{"formula": "Heusler ScPd2Al", "sg": "Fm-3m", "xc": "LDA", "formation energy per atom [eV per atom]": -0.99}
{"formula": "potassium strontium tin selenide K2SrSnSe4", "sg": "I-42m", "xc": "HSE06+D3", "formation energy per atom [eV per atom]": -1.37}
{"formula": "BaZn(CO3)2", "sg": "R-3", "xc": "r2SCAN", "formation energy per atom [eV per atom]": -1.99}
{"formula": "Th2Au3", "sg": "P4/mbm", "xc": "r2SCAN", "formation energy per atom [eV per atom]": -0.68}
{"formula": "holmium aluminum carbide Ho3AlC3", "sg": "Pmma", "xc": "r²SCAN+rVV10", "formation energy per atom [eV per atom]": -0.56}
{"formula": "calcium lanthanum tungsten oxide CaLa2WO7", "sg": "P2_1/c", "xc": "r²SCAN+rVV10", "formation energy per atom [eV per atom]": -3.32}
{"formula": "cristobalite-type PON", "sg": "I2_12_12_1", "xc": "r2SCAN", "formation energy per atom [eV per atom]": -1.28, "experiment": "PON (alloy, I-42d): formation enthalpy -371.7 kJ/mol (298 K, high-temperature solution calorimetry in sodium molybdate melt)"}
{"formula": "magnesium nickel oxide MgNi2O3", "sg": "Immm", "xc": "r²SCAN+U", "formation energy per atom [eV per atom]": -1.85}
{"formula": "Ba4Ti6Si4O25", "sg": "C2/m", "xc": "r²SCAN+U", "formation energy per atom [eV per atom]": -3.19}
{"formula": "Hg16Cd16O31S", "sg": "Cm", "xc": "r²SCANh", "formation energy per atom [eV per atom]": -0.82}
{"formula": "La-Ni-Ir compound La2Ni2Ir", "sg": "Immm", "xc": "r²SCAN+rVV10", "formation energy per atom [eV per atom]": -0.46}
{"formula": "Hf9S17", "sg": "P3m1", "xc": "r2SCAN", "formation energy per atom [eV per atom]": -1.71}
{"formula": "CsZn4P3", "sg": "P4/mmm", "xc": "r2SCAN", "formation energy per atom [eV per atom]": -0.42}
{"formula": "AlOF", "sg": "Pnma", "xc": "HSE06", "formation energy per atom [eV per atom]": -3.33}
{"formula": "thallium lanthanum molybdenum oxide TlLaMo2O8", "sg": "I-4", "xc": "HSE06", "formation energy per atom [eV per atom]": -2.24}
{"formula": "lanthanum bismuth oxide La3BiO2", "sg": "I4/mmm", "xc": "r²SCAN+rVV10", "formation energy per atom [eV per atom]": -2.46}
{"formula": "Sr6P3N", "sg": "P2_1/c", "xc": "r2SCAN", "formation energy per atom [eV per atom]": -1.11}
{"formula": "strontium thorium oxide Sr2ThO4", "sg": "Pbam", "case": "spin-paired calculation", "xc": "r²SCAN+rVV10", "formation energy per atom [eV per atom]": -3.52}
{"formula": "K2UF6", "sg": "P-62m", "xc": "r²SCAN+rVV10", "formation energy per atom [eV per atom]": -3.69}
{"formula": "promethium indium telluride Pm2InTe", "sg": "Fm-3m", "xc": "r2SCAN", "formation energy per atom [eV per atom]": -0.80}
{"formula": "calcium iridium silicide Ca2IrSi", "sg": "R3m", "xc": "r2SCAN", "formation energy per atom [eV per atom]": -0.68}
{"formula": "Tb2SeF4", "sg": "R-3m", "xc": "r2SCAN", "formation energy per atom [eV per atom]": -3.96}
{"formula": "TiTa4Nb4", "sg": "I4/mmm", "xc": "r2SCAN", "formation energy per atom [eV per atom]": 0.02}
{"formula": "Y5CuSe4", "sg": "C2/m", "xc": "r2SCAN", "formation energy per atom [eV per atom]": -1.69}
{"formula": "ZnGaAsS", "sg": "Pmm2", "xc": "HSE06+D3", "formation energy per atom [eV per atom]": -0.58}
{"formula": "AlGeSe", "sg": "R-3m", "xc": "r²SCAN+D4", "formation energy per atom [eV per atom]": -0.58}
{"formula": "LaRu4B4", "sg": "P42/n", "xc": "r2SCAN", "formation energy per atom [eV per atom]": -0.53}
{"formula": "platinum nitride Pt32N", "sg": "Pm-3m", "case": "spin-paired calculation", "xc": "r2SCAN", "formation energy per atom [eV per atom]": 0.11}
{"formula": "Sr-Pd-Cu compound SrPd3Cu2", "sg": "P6/mmm", "xc": "r2SCAN", "formation energy per atom [eV per atom]": -0.39}
{"formula": "samarium rhodium aluminum germanide Sm2RhAl4Ge2", "sg": "I4/mmm", "xc": "r2SCAN", "formation energy per atom [eV per atom]": -0.85}
{"formula": "molybdenum zinc boride Mo3Zn3B", "sg": "Fd-3m", "xc": "r2SCAN", "formation energy per atom [eV per atom]": -0.09}
{"formula": "Ba-Ca-Al compound Ba2Ca2Al15", "sg": "R-3m", "xc": "r2SCAN", "formation energy per atom [eV per atom]": -0.14}